DFT results

[DFT (r2SCAN)] AuClCs2 (Cmcm, orthorhombic): calculated density = 4.908 g cm⁻³, ⟨dNN⟩ = 3.332 Å, lattice parameter a = 5.007 Å, b-axis lattice constant = 27.16 Å, lattice constant c = 4.958 Å, average of the 2 shortest interatomic distances from the Au site = 3.021 Å
[r²SCAN+rVV10] Y3NiCu2Al3 (P-62m): mean atomic volume = 18.6 Å^3/atom
[TASK] BrCl5Cs2Po (I4mm, tetragonal), under biaxial strain of +3% in the (100) plane: computed Eg (direct) = 4.352 eV
[DFT (PBEsol)] Mo5Ti3 (P-4m2, tetragonal): K0 = 210 GPa
[DFT (PBEsol)] Cu2Ti3 (I4/mmm, tetragonal): lowest zone-centre optic mode frequency (negative when imaginary) = 152.9 1/cm
[DFT (PBEsol)] HgMgS3Zn (Cm, monoclinic): computed bandgap energy = 0.92 eV
[r²SCAN+rVV10] CrGa2Se4 (P-3m1): E_form = -0.69 eV atom⁻¹
[rev-vdW-DF2] MoN3Y (Ama2, orthorhombic): hole effective mass mh* harmonically averaged over directions = 0.817 m₀
[PET-OMat-S (machine-learned potential)] silica (Ama2, orthorhombic): ω_max(Γ) of the simulation cell = 1186 1/cm
[PET-OMAD-S+D3(BJ) (machine-learned potential)] carbon diselenide (Cmce, orthorhombic), at 6 GPa (remark: doubtful: it relaxed to a cell whose proportions differ from the given one's by over 8%; without LO-TO splitting): highest phonon wavenumber at q = 0 (without LO–TO splitting) = 1254 1/cm
[DFT (LDA)] GeLaSeY (R3m, rhombohedral): E_form = -1.46 eV atom⁻¹
[WC] BeO (I4/m): computed Eg (direct) = 6.506 eV; vs measured: BeO (P63mc): band gap = 10.6 eV
[r²SCAN+D3(BJ)] BiPS2I2 (Pm): mean atomic volume = 31.6 Å^3/atom
[PET-OMat-S (machine-learned potential)] Fe4GeSi3Y2 (Amm2, orthorhombic), under biaxial strain of -2.4% in the (001) plane: lowest zone-centre optic mode frequency (negative when imaginary) = 96.29 1/cm
[mBJ] Al4N5Sc (I4/m, tetragonal): computed Eg (direct) = 3.988 eV; vs measured: Al0.8Sc0.2N (alloy, P63mc): band gap = 5.0 eV (film, absorption edge from spectroscopic ellipsometry)
[DFT (r2SCAN)] Mo3Au2 (I4/mmm): calculated density = 13.78 g cm⁻³, ⟨dNN⟩ = 2.704 Å, lattice parameter a = 3.345 Å, lattice constant c = 14.68 Å, average of the 14 shortest interatomic distances from the Mo site = 2.939 Å